First-principles data

compound  symmetry  case  theory  bulk modulus [GPa]  measured
ZnMo4O8 (zinc molybdenum oxide)  C2  -  r2SCAN+U  117  -
ScFeGe (scandium iron germanide)  Pnnm  -  r²SCAN  92  -
SrAl2SiO3N2  P212121  -  r²SCAN  126  -
Cr5PdGa6 intermetallic  Immm  -  r²SCAN  102  -
ordered Ba1.5Sr0.5TiTcO6  Pn-3m  -  r²SCAN  184  -
Bi2Sn3Te2S4  R-3m  -  r2SCAN+rVV10  40  -
LiMgH3  C2/m  -  r²SCAN  30  -
Nb4VN6 (niobium vanadium nitride)  P-6c2  -  PBEsol  281  -
MgV2S3  P63/mmc  -  r²SCAN  92  -
Ba2MoO4 (barium molybdenum oxide)  I4/mmm  -  r²SCAN  125  -
NaCuVF7 (sodium copper vanadium fluoride)  C2/c  -  r2SCAN+U  50  -
Ti4Mn6AlGe (titanium manganese aluminum germanide)  P-3m1  -  r²SCAN  85  -
B  C2/m  no spin  r²SCAN  213  B (phase not stated): bulk modulus = 178 GPa (measurement temperature between 1 and 300 K)
FeAl2B2 (iron aluminum boride)  P4/mbm  -  r²SCAN  196  -
W7Se10S12  P1  -  r2SCAN+rVV10  31  -
Li3Ba2EuBi3 intermetallic  P63/mcm  -  r2SCAN+rVV10  31  -
Ba2C3 (barium carbide)  C2/m  -  r²SCAN  49  -
Cu5O4  P4/mbm  -  r2SCAN+U  148  -
Mn3Sn intermetallic  Pm-3m  -  r²SCAN  78  Mn3Sn (hexagonal kagome, antiferromagnetic, P63/mmc): bulk modulus = 64.5 GPa (single crystal, 300 K, resonant ultrasound spectroscopy)
K3Ni3GeTa3O17  P3m1  -  r²SCAN  200  -
K2NiAlO4  I-4  -  r2SCAN+U  70  -
Li2BeCl4 (lithium beryllium chloride)  I-42m  -  r²SCAN  19  -
Li22PdTe12 (lithium palladium telluride)  P-4m2  -  r²SCAN  28  -
Ti2W2PtC3  P63/mmc  -  PBEsol  297  -
Na11BiSn4O16 (sodium bismuth tin oxide)  P2  -  r2SCAN+rVV10  90  -
CoGa2 intermetallic  Fm-3m  -  LDA  143  -
CuZn2GaS4  I-4  -  r²SCAN  82  -
Cs2NbCrAs4 (cesium niobium chromium arsenide)  Ccce  -  r²SCAN  24  -
Mg2VRh5B2 (magnesium vanadium rhodium boride)  P4/mbm  -  r²SCAN  207  -
RuO3 (ruthenium oxide)  R-3c  -  r²SCAN  88  -
B22C7  P1  -  r²SCAN  255  -
Lu2Ni9Al  Cmmm  -  r²SCAN  165  -